crystal	symmetry	system	theory	result	experiment
TiAs	P63/mmc	-	DFT-r2SCAN	magnetization M 0.3 μ_B/atom	-
trigonal Sr2H3I	P-3m1, trigonal	uniaxial strain ∥ [1-100]: +2%, transverse dimensions constant	PET-OMat-S (machine-learned potential)	E(ε) − E(0) 1.324 meV per atom; uniaxial stress (tension positive) 1.245 GPa	-
CsCl-type ScRu	-	-	DFT-PBE	electronic density of states near the Fermi level (within about 0.2 eV) 0.968 states/eV per atom; average electron speed at the Fermi level 4.952 10⁵ m/s	-
tetragonal Ba3Fe2O6	I4/mmm, tetragonal	-	PBE+U	heat of formation -2.5 eV/atom	-
orthorhombic Mo2PtAg	Pmm2, orthorhombic	-1% uniaxial strain parallel to [001]	DFT-PBE	longest Pt bond length in the first coordination shell 2.894 angstrom; mean lateral strain ε_lat 0.260 %	-
brookite TiO2	Pbca, orthorhombic	-0.8% (010) biaxial strain	PBE0	calculated energy gap 4.6 eV	unstrained TiO2 (brookite, Pbca): band gap 3.2 eV (direct)
trigonal WSn2TaS8	P3m1, trigonal	-	PBE+D3(BJ)	volume per atom 20 A^3/atom	-
ZnSnSb2	I-42d	+1.6% uniaxial strain along [001]	DFT-PBEsol	calculated energy gap 0.0 eV	unstrained ZnSnSb2 (I-42d): band gap 0.4 eV